Simulation summary

Sr2ZrO4 (I4/mmm), on the lattice of Sr2VO4; hybrid DFT (HSE06); theoretical band gap 5.34 eV
cubic YCu (Pm-3m, #221); rSCAN; theoretical band gap 0.00 eV; vs experiment: band gap = 0 eV (B2 (CsCl type), a metal, no gap)
La3TaO7 (C2221); DFT (PBEsol); theoretical band gap 3.57 eV; vs experiment: La3TaO7 (orthorhombic weberite, Cmcm): band gap = 4.6 eV
orthorhombic CdZnTe2 (Pmn2_1, #31); GLLB-SC; theoretical band gap 1.50 eV
rhombohedral Ba2BiTaO6, -3% biaxial strain in the (0001) plane; DFT (PBEsol); theoretical band gap 2.35 eV; vs experiment: Ba2BiTaO6 (R-3): band gap = 3.2 eV (film, 40 nm, optical absorption)
rhombohedral LaCo3B4O12 (R32, #155), +3% biaxial strain in the (0001) plane, other dimensions held; hybrid DFT (HSE06); theoretical band gap 3.51 eV
trigonal Mg2ZnO3 (P-3m1, #164), +1% biaxial strain in the (11-20) plane, other dimensions held; SCAN; theoretical band gap 3.61 eV
GeSnSe4, two-dimensional (2D) nanosheet, +2.4% biaxial strain in its plane; GLLB-SC; theoretical band gap 0.88 eV
Tl2YAuCl6 (Fm-3m); PBE0@PBE; theoretical band gap 4.16 eV
BiNbO4 (Cmmm); DFT (PBE); theoretical band gap 1.47 eV; vs experiment: BiNbO4 (phase not stated): band gap = 3.5 eV
orthorhombic BPO4 (I222, #23); revPBE+D3(BJ); theoretical band gap 6.19 eV
HfZrO4 (P-4m2), +1.6% uniaxial strain along [110], other dimensions held; DFT (r2SCAN); theoretical band gap 4.65 eV
AlNbAs2Cl2 (P2/m); WC; theoretical band gap 0.00 eV
orthorhombic CsCu2Br3 (Cmcm, #63); LAK; theoretical band gap 2.40 eV; vs experiment: optical gap = 3.89 eV (powder, photoluminescence excitation peak at room temperature)
monoclinic NbW3Ge2Si6 (Cm, #8); DFT (PBEsol); theoretical band gap 0.00 eV
monoclinic Al3V3N8 (Pm, #6); hybrid DFT (HSE06); theoretical band gap 1.12 eV